{"compound": "AlGa₃N₂Sb₂", "space_group": "#156", "method": "HSE06", "V/N [Å3/atom]": 18.3}
{"compound": "SiGe3C6", "space_group": "Cm", "method": "r2SCAN", "V/N [Å3/atom]": 10.6}
{"compound": "Mg₂Zn₃Te₅", "space_group": "#139", "method": "r2SCAN+D3(BJ)-ATM", "V/N [Å3/atom]": 24.3}
{"compound": "2H-SiGe", "system": "at 2 GPa", "method": "AM05", "V/N [Å3/atom]": 21.2}
{"compound": "Cs2NaInI4", "space_group": "P2/m", "method": "SevenNet-l3i5 (machine-learned potential)", "V/N [Å3/atom]": 49.2}
{"compound": "CaMg₂Sb₂", "space_group": "#164", "system": "+0.5% uniaxial strain along [11-20]", "observed": "unstrained CaMg2Sb2 (P-3m1): volume = 28.51 Å³/atom (diffraction)", "method": "PBEsol", "V/N [Å3/atom]": 27.9}
{"compound": "ScInGaAl₃P₆", "space_group": "#143", "method": "r2SCAN+D3(BJ)-ATM", "V/N [Å3/atom]": 22.0}
{"compound": "SrZn5", "space_group": "P6/mmm", "observed": "SrZn5 (Pnma): volume = 19.59 Å³/atom (diffraction)", "method": "optB86b-vdW", "V/N [Å3/atom]": 19.5}
{"compound": "Zn2ZrTiO6", "space_group": "R3", "method": "rigid-ion Morse (force field)", "V/N [Å3/atom]": 10.8}
{"compound": "SrAl₂C₂", "space_group": "#164", "method": "LAK", "V/N [Å3/atom]": 14.2}
{"compound": "Ba₂ScZrO₆", "space_group": "#225", "method": "LDA", "V/N [Å3/atom]": 14.1}
{"compound": "rutile FeO₂", "observed": "FeO2 (P1): volume = 14.21 Å³/atom (diffraction)", "method": "PBEsol", "remark": "not the ground state; doubtful", "V/N [Å3/atom]": 8.5}
{"compound": "RuAl₃", "space_group": "#59", "method": "PBEsol", "V/N [Å3/atom]": 15.1}
{"compound": "Ti₆O", "space_group": "#162", "system": "+2% biaxial strain in the (11-20) plane", "observed": "unstrained Ti6O (P-31m): volume = 15.43 Å³/atom (diffraction)", "method": "GFN1-xTB (tight binding)", "V/N [Å3/atom]": 16.1}
{"compound": "Ba₂ZnIn₃", "space_group": "#8", "method": "r2SCAN", "V/N [Å3/atom]": 31.0}
{"compound": "AlBAs₂", "space_group": "#115", "system": "-2% biaxial strain in the (100) plane", "method": "PET-OMAD-S (machine-learned potential)", "V/N [Å3/atom]": 17.5}